Computed values

PBE predicts that Ti5S8 (C2/m) (+1.2% biaxial strain in the (001) plane) has a mean atomic volume of 18.6 Å3/atom.

SevenNet-l3i5 (machine-learned potential) gives SiCO4 (Cc) a mean atomic volume of 11.0 Å3/atom.

MACE-MPA-0 (machine-learned potential) predicts that Cd2InVO6 (C2/m) (-1% uniaxial strain along [001]) has a mean atomic volume of 12.1 Å3/atom.

PBE+D3(BJ) predicts that AuGaTe2 (P4/nmm) has a mean atomic volume of 23.8 Å3/atom.

PET-OMat-S (machine-learned potential) predicts that AgNiAsCl (R3m) (+1.6% biaxial strain in the (0001) plane) has a mean atomic volume of 18.8 Å3/atom.

PBEsol predicts that NbTaC2 (P4/mmm) has a mean atomic volume of 11.0 Å3/atom.

SevenNet-0 (machine-learned potential) predicts that CuSbOS (R3m) (at 2 GPa) has a mean atomic volume of 17.6 Å3/atom.

PBE gives Li3CuF6 (P2_1/c) a mean atomic volume of 10.0 Å3/atom.

PBEsol gives W2Mo (P-3m1) (-1.5% biaxial strain in the (0001) plane) a mean atomic volume of 15.4 Å3/atom.

CHGNet 0.3.0 (machine-learned potential) predicts that delta-WN (P-6m2) (+1% biaxial strain in the (0001) plane) has a mean atomic volume of 10.5 Å3/atom. As measured, unstrained WN (P-6m2) has a volume of 10.23 Å³/atom (diffraction).

PBE+D3(BJ) predicts that TaZrGe2O8 (Pmm2) has a mean atomic volume of 10.8 Å3/atom.

PBE predicts that La2RuAlO6 (P4/mmm) (at 4 GPa) has a mean atomic volume of 11.6 Å3/atom.

PET-OMAD-S (machine-learned potential) predicts that Cd2Zn6S6TeSe (Pm) (+3% biaxial strain in the (100) plane) has a mean atomic volume of 22.8 Å3/atom.

PBE predicts that Ta2WCN2 (Amm2) has a mean atomic volume of 11.5 Å3/atom.

r²SCAN predicts that skutterudite IrSb3 (-0.8% uniaxial strain along [111]) has a mean atomic volume of 25.3 Å3/atom. When unstrained IrSb3 (Im-3) is measured, the volume is 24.73 Å³/atom (diffraction).

LAK gives Al (Im-3m) a mean atomic volume of 16.1 Å3/atom. Experiment gives Al (Fm-3m) a volume of 16.41 Å³/atom (diffraction).

MACE-MPA-0 (machine-learned potential) predicts that TiSiC2 (R3m) (+1.6% uniaxial strain along [11-20]) has a mean atomic volume of 11.8 Å3/atom.

PET-MAD-S 1.6 (machine-learned potential) gives Zr2TiN3 (C2/m) (-1.6% uniaxial strain along [010]) a mean atomic volume of 11.2 Å3/atom.

LDA gives In2Ga2As3Sb (Cm) a mean atomic volume of 26.2 Å3/atom.

PBEsol predicts that PbSnO2Se (I4mm) has a mean atomic volume of 17.5 Å3/atom.

PW91 predicts that AgAu2N (P4/mmm) has a mean atomic volume of 20.1 Å3/atom.

WC gives LaCuOS (P4/nmm) (-3% uniaxial strain along [110]) a mean atomic volume of 16.3 Å3/atom. In the lab, unstrained LaCuOS (P4/nmm) shows a volume of 17.00 Å³/atom (diffraction).

PET-OMat-S (machine-learned potential) predicts that Sr2ZrRuO6 (Amm2) (at 2 GPa) (remark: doubtful) has a mean atomic volume of 13.4 Å3/atom.

MACE-MPA-0 (machine-learned potential) gives CuO (P4_2/mmc) a mean atomic volume of 11.2 Å3/atom. Measurements on CuO (C2/c) find a volume of 10.11 Å³/atom (diffraction).